Computed values

formula, space group, functional, remark, result, measured
Li7TaO6, R3, GW (G₀W₀@r²SCAN), -, calculated band-gap energy 7.27 eV, -
AgFe2O4, P2/m, r²SCAN+U, -, magnetization M 0.04 Bohr magnetons per atom, -
Sr2MnGaO5, P1, r2SCAN, -, maximum on-site magnetic moment 3.17 μ_B; Js 0.00 T; ferromagnetic stabilization energy relative to the lowest competing magnetic order -2 meV per magnetic atom, "Sr2MnGaO5 (Ima2): ordered moment 3.16 μB (for Mn, neutron powder diffraction)"
VCrPt2, P4/mmm, PBEsol, -, formation energy from the elements -0.43 eV atom⁻¹, -
CrF4, I41md, r²SCAN+U, -, density 3.56 g/cm3; ΔE vs. competing phases 12 meV per atom, CrF4 (amorphous): density 2.89 g/cm³
Pb5CuF12, C2/m, r2SCAN, the magnetic order is undecided, maximum on-site magnetic moment 0.75 μ_B; Js 0.04 T; ferromagnetic stabilization energy relative to the lowest competing magnetic order 0.0 meV per magnetic atom, -
CeFe8Si4, I4/mmm, r2SCAN, -, formation energy from the elements -0.24 eV atom⁻¹, -
Rb3LaCl6, R-3c, HSE06, -, calculated smallest direct gap 6.62 eV; density 2.61 g/cm3; ΔE vs. competing phases 20 meV per atom, -
CrFe2As, Cmcm, r2SCAN, -, maximum on-site magnetic moment 3.08 μ_B; Js 0.00 T; spin polarization ratio at the Fermi energy (absolute value) 0.0 %; ferromagnetic stabilization energy relative to the lowest competing magnetic order -73 meV per magnetic atom, -
Mn2ZnAs2, P-4m2, r²SCAN+rVV10, -, magnetization M 0.00 Bohr magnetons per atom, -
Hg2Au4SeS3, P21, r²SCAN+rVV10, -, magnetization M 0.00 Bohr magnetons per atom, -
NaBi(BO3)2, R-3, r2SCAN, -, electron effective mass 1.21 m_e, -